Computed values

GFN1-xTB (tight binding) run on chalcopyrite InGaP2 (I-42d) finished: mean atomic volume = 24.1 Å³/atom
DFT (LDA) run on Pd2CuSn4 (R-3m) finished: mean atomic volume = 20.1 Å³/atom
GFN1-xTB (tight binding) run on rocksalt gallium nitride (Fm-3m, No. 225), [001] axis strained uniaxially by -2% finished: mean atomic volume = 10.9 Å³/atom [expt.: unstrained GaN (P63mc): volume = 11.52 Å³/atom (diffraction)]
DFT (LDA) run on NaLi3Br4 (Pm-3m) finished: mean atomic volume = 20.3 Å³/atom
rVV10 run on Mg2Al2Te4Se (P-3m1, No. 164) finished: mean atomic volume = 29.4 Å³/atom
MACE-MPA-0 (machine-learned potential) run on Ta4Mo3Pt (Pmmm, No. 47) finished: mean atomic volume = 16.9 Å³/atom
PET-OMAD-S (machine-learned potential) run on AlB3N4 (P-43m), +1.5% uniaxial strain along [111] finished: mean atomic volume = 7.0 Å³/atom
AM05 run on D022 WNi3 finished: mean atomic volume = 11.4 Å³/atom
GFN1-xTB (tight binding) run on B3N2As (I-4m2, No. 119), at 7.5 GPa finished: mean atomic volume = 8.0 Å³/atom
MACE-MPA-0 (machine-learned potential) run on SrCa2SnO (P4/mmm, No. 123) finished: mean atomic volume = 24.5 Å³/atom
GFN1-xTB (tight binding) run on GeSi2 (I4_1/amd, No. 141) finished: mean atomic volume = 22.8 Å³/atom
PET-OMat-S (machine-learned potential) run on Co3N (P6322), -2.25% biaxial strain in the (11-20) plane finished: mean atomic volume = 9.4 Å³/atom
rigid-ion Morse (force field) run on Ba2ZrTiO6 (Fm-3m), +1.5% uniaxial strain along [111] finished: mean atomic volume = 13.8 Å³/atom
DFT-PBEsol run on MgCu2WO6 (R3, No. 146) finished: mean atomic volume = 10.5 Å³/atom
PET-OMat-S (machine-learned potential) run on Sc4Au3In (R-3m, No. 166) finished: mean atomic volume = 20.5 Å³/atom
vdW-DF2 run on MgZr2N (R3m, No. 160) finished: mean atomic volume = 18.9 Å³/atom